{"compound": "trichromium silicide", "space_group": "Fm-3m", "experimental value": "Cr3Si (Pm-3n): volume 11.81 Å³/atom (diffraction)", "method": "PBE", "remark": "doubtful", "V/N [Å³/atom]": 11.8}
{"compound": "In2Ga5P7", "space_group": "R3m", "system": "under biaxial strain of +1.5% in the (0001) plane", "method": "PET-OMat-S (machine-learned potential)", "V/N [Å³/atom]": 22.9}
{"compound": "tsumgallite (HGaO2)", "experimental value": "volume 8.22 Å³/atom (293 K, diffraction)", "method": "rSCAN", "V/N [Å³/atom]": 8.2}
{"compound": "AuPd2Sn", "space_group": "Ama2", "method": "SevenNet-l3i5 (machine-learned potential)", "V/N [Å³/atom]": 17.5}
{"compound": "Mg2Sn2STe3", "space_group": "Pmmm", "method": "SevenNet-l3i5 (machine-learned potential)", "V/N [Å³/atom]": 27.5}
{"compound": "HfZrTi2N4", "space_group": "Pmmm", "system": "under biaxial strain of +1.6% in the (010) plane", "method": "PBE", "V/N [Å³/atom]": 11.2}
{"compound": "InGaNSb", "space_group": "R3m", "method": "PBE", "V/N [Å³/atom]": 22.4}
{"compound": "ordered NbAs0.25P0.75", "space_group": "C2", "system": "under biaxial strain of -2% in the (010) plane", "method": "PBEsol", "V/N [Å³/atom]": 15.6}
{"compound": "wurtzite aluminum antimonide", "system": "relaxed from Cmc2_1", "experimental value": "AlSb (F-43m): volume 28.86 Å³/atom (diffraction)", "method": "r2SCAN", "V/N [Å³/atom]": 29.5}
{"compound": "Cu2SSe", "space_group": "P3m1", "method": "PBE", "V/N [Å³/atom]": 19.2}
{"compound": "Ta2Nb4C3", "space_group": "P-3m1", "method": "PBE", "V/N [Å³/atom]": 14.1}
{"compound": "CoFe", "space_group": "R-3m", "experimental value": "CoFe (Pm-3m): volume 11.66 Å³/atom (diffraction)", "method": "PET-OMat-S (machine-learned potential)", "V/N [Å³/atom]": 11.3}
{"compound": "InGaAl2P4", "space_group": "Cm", "method": "GFN1-xTB (tight binding)", "V/N [Å³/atom]": 22.7}
{"compound": "cobalt monogermanide", "space_group": "Pm-3m", "method": "PBE", "V/N [Å³/atom]": 12.8}
{"compound": "Hf3Zr2N5", "space_group": "C2/m", "system": "-1% uniaxial strain along [100]", "method": "r2SCAN", "V/N [Å³/atom]": 11.7}
{"compound": "Li2NbSbO6", "space_group": "R3", "method": "PBE", "V/N [Å³/atom]": 11.9}
{"compound": "KCuZrS3", "space_group": "Cmcm", "method": "PBE", "V/N [Å³/atom]": 22.1}
{"compound": "W4IrNi", "space_group": "R-3m", "method": "PBEsol", "V/N [Å³/atom]": 16.7}
{"compound": "lanthanum oxide", "space_group": "P-3m1", "experimental value": "La2O3 (Ia-3): volume 18.62 Å³/atom (diffraction)", "method": "r2SCAN+D4", "V/N [Å³/atom]": 16.3}
{"compound": "SnSb2Se2Te2", "space_group": "R-3m", "system": "under biaxial strain of +1.6% in the (0001) plane", "method": "r2SCAN", "V/N [Å³/atom]": 29.0}
{"compound": "ordered Sn0.75Si0.25", "space_group": "P-4m2", "system": "uniaxially strained by +1.6% along [110]", "method": "MS2", "V/N [Å³/atom]": 31.0}
{"compound": "RbLaMnO3", "space_group": "C2/m", "method": "PBE+U", "V/N [Å³/atom]": 17.8}
{"compound": "ordered W0.5Mo0.5N", "space_group": "P63/mmc", "method": "AM05", "V/N [Å³/atom]": 9.9}
{"compound": "ordered Hf0.4Zr0.6N", "space_group": "R-3m", "system": "uniaxially strained by +2.4% along [1-100]", "method": "PBEsol", "V/N [Å³/atom]": 11.7}
{"compound": "NaLiCu2Se2", "space_group": "Immm", "system": "under biaxial strain of -1% in the (001) plane", "method": "PET-OMat-S+D3(BJ) (machine-learned potential)", "V/N [Å³/atom]": 23.3}
{"compound": "Ga2AlN3", "space_group": "Imm2", "system": "uniaxially strained by +2% along [010]", "method": "r2SCAN+rVV10+SOC", "V/N [Å³/atom]": 11.1}
{"compound": "BiIn3O6", "space_group": "R3", "system": "under biaxial strain of +1% in the (11-20) plane", "method": "MACE-MPA-0 (machine-learned potential)", "V/N [Å³/atom]": 14.2}
{"compound": "Re2Ag", "space_group": "Fmmm", "method": "PET-OMAD-S (machine-learned potential)", "V/N [Å³/atom]": 15.4}
{"compound": "SnSi2CGe2", "space_group": "Imm2", "method": "PBE", "V/N [Å³/atom]": 19.9}
{"compound": "Fe3Co2Pt", "space_group": "P-3m1", "method": "LDA", "V/N [Å³/atom]": 11.4}
{"compound": "neodymium cuprate", "space_group": "I4/mmm", "experimental value": "volume 13.53 Å³/atom (diffraction)", "method": "PBE", "V/N [Å³/atom]": 13.0}
{"compound": "Hg2SeTe", "space_group": "P-4m2", "system": "-4.5% uniaxial strain along [001]", "method": "revTPSS", "V/N [Å³/atom]": 32.5}